Computed values

When MgLa2S4 in Fd-3m (at 1.5 GPa) is calculated with HSE06@PBE, the theoretical E_gap is 2.6 eV.

When RhAl2 in Fm-3m is calculated with r2SCAN (remark: without LO-TO splitting), the highest phonon wavenumber at q = 0 (without LO–TO splitting) is 313 cm-1.

We ran WC on C1 Hf6 N5 in P-3m1 and found that its V/N is 12 Å³/atom.

We ran SevenNet-l3i5+D3(BJ) (machine-learned potential) on As4 Ge3 in I-43d (biaxial ε∥ = +1.6%, (001) plane) (remark: without LO-TO splitting) and found that its highest phonon wavenumber at q = 0 (without LO–TO splitting) is 236 cm-1.

When Al4SeS3 in Pm is calculated with PBEsol, the average distance from the Al site to its 4 nearest neighbors is 2.401 Å.

When Y3Si6N11 in P4bm (+3% biaxial strain in the (001) plane, other dimensions held) is calculated with HSE06@PBE, the theoretical E_gap is 4.3 eV.

We ran HSE06 on Cu2ZnTiS4 in I-4 and found that its theoretical E_gap is 1.8 eV.

In experiments on Se (P3121), the highest zone-centre phonon is 237 cm⁻¹ (trigonal, A1 Raman). When trigonal selenium in P3121 is calculated with LAK (remark: without LO-TO splitting), the highest phonon wavenumber at q = 0 (without LO–TO splitting) is 257 cm-1.

We ran PBE on Mo1 N2 V1 in P63/mmc (biaxial ε∥ = +1.6%, (0001) plane) and found that its density of states N(E) averaged over approximately EF ± 0.2 eV is 0.330 states/eV per atom, its elastic strain energy is 9.995 meV atom⁻¹ and its half-trace of the in-plane stress tensor (compression negative) is 10.53 GPa.

We ran PET-MAD-S 1.6 (machine-learned potential) on C1 N3 Ti4 in Pm-3m (10 GPa) and found that its V/N is 9 Å³/atom.

When O9 Sn1 Sr3 Ti2 in P4/mmm is calculated with PBE, the cell length a is 4.003 Å, the lattice parameter c is 11.96 Å, the volumetric mass density is 5.383 g/cm^3 and the mean nearest-neighbour (NN) spacing is 2.138 Å.

We ran PBEsol on Si2 Ti1 Zr1 in Pmn21 (biaxial ε∥ = +1%, (001) plane) and found that its density of states N(E) averaged over approximately EF ± 0.2 eV is 0.289 states/eV per atom, its elastic strain energy is 2.699 meV atom⁻¹ and its half-trace of the in-plane stress tensor (compression negative) is 3.160 GPa.

When Mo1 Ti1 in P4/mmm is calculated with MACE-MPA-0 (machine-learned potential), the V/N is 16 Å³/atom.

We ran PET-OMAD-S (machine-learned potential) on Al1 C1 N1 Zr1 in P4/mmm (biaxial ε∥ = +1.5%, (001) plane) (remark: without LO-TO splitting) and found that its highest phonon wavenumber at q = 0 (without LO–TO splitting) is 594 cm-1.

When Al1 N4 Sc3 in C2/m (biaxial ε∥ = -0.8%, (001) plane) is calculated with LDA, the V/N is 10 Å³/atom.

We ran PBE on iron(III) sulfide (Fe2S3) in R-3c (biaxial ε∥ = -0.8%, (0001) plane) (remark: doubtful) and found that its density of states N(E) averaged over approximately EF ± 0.2 eV is 0.460 states/eV per atom.

When Cs3 O8 Ta1 in I-42m is calculated with HSE06@PBE, the theoretical Eg^dir is 5.565 eV.

When Mg4MnO5 in R-3m (+0.8% uniaxial strain along [0001]) is calculated with PBE, the maximum local spin moment is 4.435 μB, the elastic strain energy is 0.529 meV atom⁻¹ and the σ (uniaxial, tension positive) is 2.361 GPa.

In the lab, YTaO4 (C2/c) shows an optical gap of 5.0 eV (single crystal, absorption edge from Tauc plots of polarized transmittance). When M'-yttrium tantalate in P2/c is calculated with PBE0@PBE, the theoretical Eg^dir is 7.024 eV.

When Ge3 O8 Si1 in P2 (+4.5% strain along the [100] axis, no transverse cell relaxation) is calculated with PBE, the mean nearest-neighbour (NN) spacing is 1.862 Å, the shortest bond length from Si to its first coordination sphere is 1.812 Å and the largest Si–ligand distance in the first coordination shell is 1.885 Å.

When Mg1 O4 Zn3 in P3m1 (biaxial ε∥ = +3%, (0001) plane) is calculated with PBE, the harmonic mean of the directional hole effective masses is 0.841 m_0, the elastic strain energy is 13.22 meV atom⁻¹ and the half-trace of the in-plane stress tensor (compression negative) is 5.548 GPa.

We ran PBEsol on barium yttrium tantalate (Ba2YTaO6) in P4/mmm (constrained to the Ba2YBiO6 lattice) and found that its mean nearest-neighbour (NN) spacing is 2.242 Å and its average distance from the Ta site to its 6 nearest neighbors is 2.039 Å.

We ran PET-OMat-S (machine-learned potential) on C1 N2 Nb1 Zr2 in Immm and found that its V/N is 12 Å³/atom.

Experimentally, K1 S2 Y1 (R-3m) has a band gap of 4.01 eV (doped, band edge in photoluminescence excitation). When K1 S2 Y1 in R-3m (biaxial ε∥ = +3%, (0001) plane) is calculated with WC, the theoretical E_gap is 2.5 eV.